AlTaO4 (No. 15) was studied in PBEsol, where its V/N equals 9.4 Å^3/atom. In the lab, AlTaO4 (C2/m) shows a volume of 11.73 Å³/atom (diffraction).